Formula	Space group	System	Method	Remark	Result	experiment
epsilon1-Cu<sub>3</sub>Ge	No. 59	+0.75% (001) biaxial strain	DFT-PBEsol	-	density of states within about 0.2 eV of the Fermi level 0.271 states/eV per atom; energy relative to the unstrained cell 0.678 meV/atom; mean in-plane stress, positive in tension 1.315 GPa	-
Pb<sub>3</sub>SnCGe<sub>3</sub>	No. 156	-	TPSS	-	density of states within about 0.2 eV of the Fermi level 0.257 states/eV per atom	-
GaTiCa	No. 129	cell parameters taken from CaScGa	vdW-DF3-opt2	-	density of states within about 0.2 eV of the Fermi level 0.702 states/eV per atom	-
GaIn<sub>2</sub>AsSb<sub>2</sub>	No. 8	-	PBEsol+D3(BJ)	-	density of states within about 0.2 eV of the Fermi level 0.406 states/eV per atom	-
L12 GaFe<sub>3</sub>	-	-	optB86b-vdW	-	density of states within about 0.2 eV of the Fermi level 0.562 states/eV per atom; mean Fermi velocity 2.684 10⁵ m/s; spin polarisation near the Fermi level -11.22 %; largest spin moment on one atom 2.321 μB	GaFe3 (Fm-3m): ordered moment 2.5 μB (for Fe)
Ta<sub>2</sub>ZrHfSi<sub>2</sub>	No. 8	-	HSE03	-	density of states within about 0.2 eV of the Fermi level 0.474 states/eV per atom	-
VMo	Fd-3m	-	OFR2	-	density of states within about 0.2 eV of the Fermi level 0.848 states/eV per atom; mean Fermi velocity 5.264 10⁵ m/s	-
InPdCa<sub>2</sub>N	No. 123	-	mBEEF	-	density of states within about 0.2 eV of the Fermi level 0.680 states/eV per atom	-
VCu	Pm-3m	on the lattice of VRu	DFT-PBEsol	-	density of states within about 0.2 eV of the Fermi level 1.129 states/eV per atom; mean Fermi velocity 2.032 10⁵ m/s	-
MoZrSe<sub>2</sub>Te<sub>2</sub>	No. 187	-	DFT-HSE06	-	density of states within about 0.2 eV of the Fermi level 0.333 states/eV per atom	-
B33 NiTi	Cmcm	-1.5% biaxial strain in the (001) plane	DFT-HSE06	-	density of states within about 0.2 eV of the Fermi level 0.243 states/eV per atom; mean Fermi velocity 3.967 10⁵ m/s; energy relative to the unstrained cell 3.958 meV/atom; mean in-plane stress, positive in tension -3.558 GPa	-
Pd<sub>5</sub>MgP	No. 123	-	DFT-HSE06	-	density of states within about 0.2 eV of the Fermi level 0.192 states/eV per atom	-
Pd<sub>3</sub>Hf<sub>5</sub>	No. 123	cell parameters taken from Hf<sub>5</sub>Ni<sub>3</sub>	r2SCAN-L	-	density of states within about 0.2 eV of the Fermi level 0.733 states/eV per atom	-
Sn<sub>2</sub>MoNb<sub>5</sub>	No. 115	-	DFT-HSE06	-	density of states within about 0.2 eV of the Fermi level 0.814 states/eV per atom	-
Sc2SnP	Cmcm	-	HISS	-	density of states within about 0.2 eV of the Fermi level 0.266 states/eV per atom	-
Pd<sub>2</sub>BaGe	No. 166	-	BEEF-vdW	-	density of states within about 0.2 eV of the Fermi level 0.636 states/eV per atom	-
γ-CuTi	-	-	GAM	-	density of states within about 0.2 eV of the Fermi level 0.637 states/eV per atom; mean Fermi velocity 3.631 10⁵ m/s	-
AgYSi	No. 186	-	MS-PBEl	-	density of states within about 0.2 eV of the Fermi level 0.168 states/eV per atom	-
CrNb<sub>5</sub>	No. 65	-3.6% (010) biaxial strain	DFT-PBEsol	-	density of states within about 0.2 eV of the Fermi level 1.219 states/eV per atom; energy relative to the unstrained cell 19.20 meV/atom; mean in-plane stress, positive in tension -5.772 GPa	-
CoGe<sub>2</sub>	No. 58	-	DFT-PBEsol	-	density of states within about 0.2 eV of the Fermi level 0.516 states/eV per atom; Drude plasma energy (mean over directions) 4.471 eV; resistivity times mean free path, ρλ (mean over directions) 13.19 10⁻¹⁶ Ω m²; energy relative to the I4/mcm structure 81.82 meV/atom	-
AlRu<sub>6</sub>Si	No. 123	-	DFT-PBEsol	-	density of states within about 0.2 eV of the Fermi level 1.602 states/eV per atom	-
Ti6Si2P	P-62m	-	MS2	-	density of states within about 0.2 eV of the Fermi level 0.378 states/eV per atom	-
CdAu2Sn	Fm-3m	-	DFT-r2SCAN	-	density of states within about 0.2 eV of the Fermi level 0.357 states/eV per atom; mean Fermi velocity 11.89 10⁵ m/s; Drude plasma energy (mean over directions) 8.219 eV; resistivity times mean free path, ρλ (mean over directions) 9.026 10⁻¹⁶ Ω m²	-
Ni2Ge	P63/mmc	+1% biaxial strain in the (11-20) plane, other dimensions held	DFT (LDA)	-	density of states within about 0.2 eV of the Fermi level 0.626 states/eV per atom	-
VWC<sub>2</sub>	No. 38	-	DFT-HSE06	-	density of states within about 0.2 eV of the Fermi level 0.560 states/eV per atom	-
PtLaO<sub>4</sub>	No. 2	-	optB88-vdW	-	density of states within about 0.2 eV of the Fermi level 0.597 states/eV per atom	-
Pt<sub>2</sub>TiGe<sub>3</sub>	No. 6	cell parameters taken from HfPt<sub>2</sub>Ge<sub>3</sub>	DFT-HSE06	-	density of states within about 0.2 eV of the Fermi level 0.438 states/eV per atom	-
InSrRb<sub>2</sub>	No. 123	-	rev-vdW-DF2	doubtful	density of states within about 0.2 eV of the Fermi level 1.265 states/eV per atom; mean Fermi velocity 2.455 10⁵ m/s	-
ZnPd<sub>2</sub>Ti<sub>3</sub>	No. 99	-	DFT-PBEsol	-	density of states within about 0.2 eV of the Fermi level 0.841 states/eV per atom; spin polarisation near the Fermi level -8.92 %; shear modulus (Hill average) 46.91 GPa; Young's modulus (Hill average) 127.4 GPa; elastic constant C11 187.4 GPa; elastic constant C12 126.2 GPa	-
Nb<sub>4</sub>AsP<sub>3</sub>	No. 25	-4.5% (001) biaxial strain	DFT-HSE06	-	density of states within about 0.2 eV of the Fermi level 0.105 states/eV per atom; energy relative to the unstrained cell 81.43 meV/atom; mean in-plane stress, positive in tension -18.55 GPa	-
L12 Rh<sub>3</sub>Ti	-	+1.5% strain applied along the [111] axis	DFT-HSE06	-	density of states within about 0.2 eV of the Fermi level 0.602 states/eV per atom; mean Fermi velocity 5.562 10⁵ m/s; energy relative to the unstrained cell 4.210 meV/atom; uniaxial stress, positive in tension 6.503 GPa	-
tetragonal RuSrO<sub>3</sub>	No. 140	-0.5% (110) biaxial strain	DFT-PBEsol	-	density of states within about 0.2 eV of the Fermi level 0.534 states/eV per atom; spin polarisation near the Fermi level -16.54 %; largest spin moment on one atom 0.935 μB; energy relative to the unstrained cell 0.794 meV/atom; mean in-plane stress, positive in tension -1.880 GPa	unstrained RuSrO3 (Pnma): ordered moment 1.4 μB (for Ru, neutron powder diffraction)